Computed values

crystal & space group & method & computed E_gap [eV] & measured \\
\hline
RuGe & Pm3̄m & AM05 & 0.00 & RuGe (B20 cubic, P213): band gap = 0.15 eV (ceramic, electrical resistivity) \\
Sr2ScS3F & I4mm & PBE & 1.86 & - \\